## B4N2AsP in Pm, at 4.5 GPa
mTASK results
electronic density of states near the Fermi level (within about 0.2 eV): 0.013 states/eV per atom

## CuAgWS4 in I222
r²SCAN+rVV10 results
average distance between Ag and its 4 nearest neighbours: 2.534 Å

## LaRhBN in P4/nmm
r²SCAN+rVV10 results
cell volume per atom: 13.9 Å3/atom

## HfZr2Al in P4/mmm
r2SCAN results
lowest optical-branch frequency at the BZ center (negative for an imaginary mode): 144.8 cm^-1
phonon contribution to the basal-plane electrical resistivity at 300 K: 34.89 uOhm cm
e-ph resistivity at 300 K (I ∥ c): 42.73 uOhm cm
EPC constant λ: 0.453
average distance an electron travels between collisions at 300 K: 4.124 nm

## SrPdH2 in R-3m, on the lattice of BaPdH2
r2SCAN results
remark: without LO-TO splitting
maximum zone-center phonon frequency (no LO-TO splitting): 1815 cm^-1

## tantala in C2/m, at 3 GPa
B1WC results
computed lowest direct bandgap: 3.414 eV
measured: Ta2O5 (Amm2) at ambient pressure: band gap 4.0 eV (powder, diffuse reflectance)

## SbTaO4 in Cmc2_1
PBEsol results
static dielectric constant: 35.9

## Cu2Al7 in P-31m
AM05 results
remark: doubtful
electronic density of states near the Fermi level (within about 0.2 eV): 0.330 states/eV per atom

## Tl2CdF4 in I4/mmm, on the lattice of Tl2ZnF4
HSEsol results
computed lowest direct bandgap: 4.359 eV

## LaAgBi2 in P4/nmm
vdW-DF-cx results
remark: doubtful: it includes the strain energy of another functional's geometry
heat of formation: -0.63 eV/atom

## Mg4CuTl in I422
PBEsol results
remark: without LO-TO splitting
maximum zone-center phonon frequency (no LO-TO splitting): 249 cm^-1

## InZnF3 in Pm-3m
vdW-DF-cx results
hole effective mass (harmonic mean over directions): 1.408 mₑ
Voigt–Reuss–Hill shear modulus: 38.21 GPa
Young's modulus E in the Hill approximation: 101.2 GPa
elastic stiffness constant C11: 151.3 GPa
elastic stiffness constant C12: 68.21 GPa

## thallium niobate in R3m
r²SCAN+D3(BJ) results
remark: without LO-TO splitting
maximum zone-center phonon frequency (no LO-TO splitting): 600 cm^-1

## Nb4Co in Fmmm
PET-OMat-S (machine-learned potential) results
lowest optical-branch frequency at the BZ center (negative for an imaginary mode): 74.61 cm^-1

## cesium hexafluorozirconate in P-3m1
revPBE0+SOC results
computed energy band gap: 10.02 eV

## Al5P4As in I-4, at 1 GPa
PBEsol results
remark: without LO-TO splitting
maximum zone-center phonon frequency (no LO-TO splitting): 438 cm^-1

## LuScAu2O6 in P2/m, +4.5% biaxial strain in the (100) plane
r2SCAN results
lowest optical-branch frequency at the BZ center (negative for an imaginary mode): 37.12 cm^-1

## AgCuZnGeTe4 in I-4, -0.75% biaxial strain in the (001) plane
r²SCAN+SOC results
electronic density of states near the Fermi level (within about 0.2 eV): 0.063 states/eV per atom

## Al2GaSb3 in R3
DD-RSH-CAM results
computed energy band gap: 1.09 eV

## zinc-blende boron phosphide in F-43m
AM05 results
computed energy band gap: 1.13 eV
measured: band gap 2.0 eV (298 K)

## chalcopyrite magnesium silicon nitride
SOGGA results
cell volume per atom: 10.6 Å3/atom

## InAl4PAs4 in R3m
OFR2 results
average electron effective mass: 0.35 mₑ

## Sc3As2S in Immm, at 20 GPa
LDA results
lowest optical-branch frequency at the BZ center (negative for an imaginary mode): 112.5 cm^-1

## Hf2SnVSe8 in P3m1
r²SCAN+rVV10 results
net magnetization: 0.09 Bohr magnetons per atom